Calculated properties

cubic SnBaO3 (space group Pm-3m, no. 221) by LDA => V/N 13.7 Å3/atom [experimental value: volume = 13.87 Å³/atom (diffraction)]
Mg3GeO4 (space group Cm, no. 8) by LDA => V/N 10.5 Å3/atom
Al4Se3Te3 (space group P2/m), +0.75% biaxial strain in the (001) plane by PBE+D3(BJ) => V/N 23.9 Å3/atom
Sn3Ge2SiN8 (space group Pm, no. 6), biaxial ε∥ = -2%, (001) plane by PET-OMat-S (machine-learned potential) => V/N 14.2 Å3/atom